[DFT (r2SCAN)] rhombohedral Li12Ge2S5 (No. 166): density = 2.14 g/cm³, energy above competing phases = 20 meV/atom, cohesive energy = 3.42 eV/atom
[hybrid DFT (HSE06)] Sr2WO5 (Pnma): calculated least direct gap = 4.46 eV, density = 6.64 g/cm³, energy above competing phases = 10 meV/atom; vs observed: Sr2WO5 (Pna21): band gap = 4.0 eV (powder, UV-vis diffuse reflectance)